rhombohedral SnBaPCl (space group R3m, #160) was studied in DFT (PBEsol), where its formation energy equals -1.17 eV per atom. monoclinic MoWS2Te2 (space group Pm, #6) (-0.8% uniaxial strain along [010]) was studied in PBE+D3(BJ), where its lattice constant a equals 6.020 Å, its lattice constant b equals 3.250 Å, its lattice constant c equals 13.09 Å, its density equals 7.774 g/cm³, its mean distance to the nearest neighbour equals 2.518 Å and its shortest distance from W to its first shell of neighbours equals 2.388 Å. Within DFT (PBE), rhombohedral Al4NPSb2 (space group R3m, #160) is found to have a density of states within about 0.2 eV of the Fermi level of 0.127 states/eV per atom. Within DFT (PBEsol), alpha-Si3N4 (space group P31c) is found to have a lattice constant a of 7.771 Å, a lattice constant c of 5.633 Å, a density of 3.163 g/cm³, a mean distance to the nearest neighbour of 1.731 Å and a shortest distance from Si to another atom of 1.726 Å. Experimentally, it has a = 7.8 Å (α, hexagonal) and a density of 3.19 g/cm³ (α, powder, X-ray density, X-ray diffraction). Within DFT (PBEsol), L12 Zn3Ti (space group Pm-3m, #221) is found to have a density of 7.077 g/cm³, a mean distance to the nearest neighbour of 2.725 Å, a lattice constant a of 3.854 Å and a mean distance from the Ti site to its 12 nearest neighbours of 2.725 Å. When Zn3Ti (Pm-3m) is measured, a = 3.958 Å (L1_2 (AuCu3 type)). Within HSE06@PBE, hexagonal AlGa2N3 (space group P63mc, #186) is found to have a theoretical band gap of 3.59 eV. As measured, AlGa2N3 (alloy, P63mc) has a band gap of 4.09 eV (film, photoluminescence peak). Within DFT (r2SCAN), cubic calcium hexaboride (CaB6) (space group Pm-3m, #221) is found to have a volume of 10.1 Å³ per atom. In the lab, it shows a volume of 10.17 Å³/atom (diffraction). Within DFT (PBE), SnSi3Ge4 (space group Amm2) is found to have a volume of 23.9 Å³ per atom. NaCl-type lanthanum monosulfide (at 2 GPa) was studied in DFT (PBE), where its theoretical band gap equals 0.00 eV. As measured, LaS (Fm-3m) at ambient pressure has a band gap of 0 eV (a metal, no gap). monoclinic InSc2N3 (space group C2/m, #12) (+4.5% shear strain between [001] and [010]) was studied in PET-OMAD-S (machine-learned potential), where its energy relative to the unstrained cell equals 10.14 meV/atom and its shear stress equals 6.223 GPa. Within DFT (r2SCAN), rutile-type magnesium fluoride is found to have a theoretical band gap of 7.80 eV. As measured, it has a band gap of 12.0 eV. tetragonal CuScRbN2 (space group P-4m2, #115) (+3.6% shear strain between [100] and [001]) was studied in MACE-MPA-0 (machine-learned potential), where its energy relative to the unstrained cell equals 0.459 meV/atom and its shear stress equals 0.201 GPa. Within DFT (r2SCAN), tetragonal Th2N2S (space group I4/mmm, #139) (remark: without LO-TO splitting) is found to have a highest zone-center phonon of 584 cm⁻¹. Bi2TaSbO8 (space group Cmmm) was studied in DFT (PBE), where its energy relative to the Immm order equals 0.276 meV/atom. monoclinic ZrHfN2O (space group Cm, #8) was studied in DFT (r2SCAN), where its formation energy equals -2.47 eV per atom. Ba2ScNbO6 (space group P4/mmm) was studied in WC (remark: doubtful: it includes the strain energy of another functional's geometry), where its formation energy equals -3.17 eV per atom.